DFT results

Q: What does DFT-LDA give for SrKP (F-43m)?
A: The atomic volume is 32 A^3/atom.

Task: estimate the r2SCAN+rVV10 result for B<sub>7</sub>NP<sub>6</sub> (I-4m2).
Answer: conduction-band effective mass 0.33 m_e

Q: What does DFT (PBEsol) give for BiSnCa<sub>2</sub> (P4/mmm)?
A: The atomic volume is 28 A^3/atom.

Q: What does AM05 give for PtCdAgZn (P4mm)?
A: The formation energy per atom is -0.1 eV per atom.

Task: estimate the hybrid DFT (HSE06) result for LaZn2Al2 (I4/mmm).
Answer: calculated energy band gap 0.0 eV

Q: What does HISS give for Ni<sub>2</sub>Ta<sub>3</sub> (I4/mmm) (remark: without LO-TO splitting)?
A: The highest-frequency Γ mode without LO–TO splitting is 239 cm⁻¹.

Q: What does DFT (PBEsol) give for In<sub>2</sub>AuPd (P-3m1) (-1.5% biaxial strain in the (0001) plane) (remark: without LO-TO splitting)?
A: The highest-frequency Γ mode without LO–TO splitting is 190 cm⁻¹.

Task: estimate the BLYP result for magnesium indium sulfide (P-42m).
Answer: polycrystalline shear modulus in the Voigt-Reuss-Hill approximation 18.01 GPa, modulus of elasticity (Hill average) 45.43 GPa, C11 47.56 GPa, C12 28.79 GPa and C13 22.68 GPa

Task: estimate the DFT (r2SCAN) result for AlTlCl<sub>2</sub>F<sub>4</sub> (C2/m).
Answer: static k value 9

Q: What does DFT (PBEsol) give for NiPtGe<sub>2</sub>Si<sub>2</sub> (R-3m)?
A: The atomic volume is 16 A^3/atom.

Task: estimate the hybrid DFT (HSE06) result for MgSc3Pt2 (P4/mmm).
Answer: formation energy per atom -1.0 eV per atom

Q: What does hybrid DFT (HSE06) give for MgSrOTe (P6<sub>3</sub>mc)?
A: The Debye temperature from elastic constants is 272.1 K.

Q: What does hybrid DFT (HSE06) give for SnGe3 (R3m) (+1% biaxial strain in the (0001) plane, other dimensions held)?
A: The near-Fermi-level density of states (DOS, window half-width ≈ 0.2 eV) is 0.027 states/eV per atom.

Task: estimate the rVV10 result for ZnCuBa<sub>2</sub> (R3m).
Answer: Debye temperature from elastic constants 122.7 K

Q: What does DFT (r2SCAN) give for hexagonal diamond silicon?
A: The atomic volume is 20 A^3/atom.
Measurements on Si (Fd-3m) find a volume of 20.02 Å³/atom (diffraction).

Q: What does DFT-LDA give for YMg<sub>2</sub>Sr (Fm-3m)?
A: The bulk modulus is 33 GPa.